First-principles data

Crystal & Space group & System & lab value & Functional & Remark & Computed Eg [eV] \\
\hline
TiSi2-type Al2Ru (001) & - & film thickness 4.4 Å & bulk Al2Ru (Fddd): band gap 0.3 eV (polycrystal, 95% dense, Arrhenius fit of resistivity above 500 K) & PBEsol & - & 0.00 \\
Ir2CoZn & - & (110) film, about 8 Å thick, with Ni for the outermost Co & - & PBEsol & - & 0.00 \\
orthorhombic ordered HfTa0.5Nb0.5Ge (100) & Immm & film thickness 3.8 Å & - & HSE03 & - & 0.00 \\
tetragonal Pt2RhTi3 & P4/mmm & - & - & r²SCAN & - & 0.00 \\
MgBiO3 & R-3 & (11-20) surface, 11.1 Å film & - & LDA & - & 1.32 \\
monoclinic Al6As2PSb3 & Cm & - & - & LDA & - & 0.86 \\
trigonal ordered Cd0.5Hg0.5Te (11-20) & P3m1 & film thickness 6.9 Å & - & HSE06 & - & 2.10 \\
Pt3Sn4 & C2/m & (001) surface, 10.8 Å film & - & HSE12s & - & 0.00 \\
ZrSnS4 & Pmn21 & - & - & HSE12s & - & 0.94 \\
monoclinic HfNbS2Te2 & P2/m & - & - & PBEsol+DMFT & - & 0.00 \\
RbNa2AuO2 & Pnnm & - & - & TASK & - & 3.37 \\
orthorhombic ordered K0.2Na0.8I (100) & Immm & film thickness 9.2 Å & - & TASK & doubtful: the result may have an error that comes from the set-up or the analysis & 5.84 \\
alpha-cristobalite SiO2 & P41212 & (001) surface, 5.3 Å film & bulk SiO2 (phase not stated): band gap 9.0 eV (indirect) & GW (G0W0 from r2SCAN) & - & 7.74 \\
monoclinic Cd2CuInSe4 (010) & Cm & film thickness 6.3 Å & bulk Cd2CuInSe4 (alloy, F-43m): band gap 1.05 eV & HISS & - & 1.80 \\
ZrNiGe & Pnma & (001) surface, 7.3 Å film & - & HISS & - & 0.00 \\
hexagonal Ge2Nb3SiTi3 & P-62m & - & - & HSE12s & - & 0.00 \\
rhombohedral CCr2Zn & R-3m & - & - & r²SCAN & - & 0.00 \\
AgGeSiP3 & P1 & - & - & HSE06 & doubtful & 0.41 \\
triclinic Cl3Rb (100) & P-1 & film thickness 11.0 Å & - & HSE12s & - & 3.76 \\
tetragonal FeNiZn2 (110) & P4/mmm & film thickness 7.4 Å & - & PBEsol+DMFT & - & 0.00 \\
Y2Ni3InGe4 & P-4m2 & - & - & PBEsol & - & 0.00 \\
monoclinic C4Hf5N (100) & C2/m & film thickness 4.7 Å & - & r2SCAN+D3(BJ) & - & 0.00 \\
Zn2Al7 & P-31m & (10-10) surface, 8.5 Å film & - & PBEsol & - & 0.00 \\
triclinic ordered Li2Sn0.5Si0.5S3 & P1 & - & - & B3LYP & - & 3.92 \\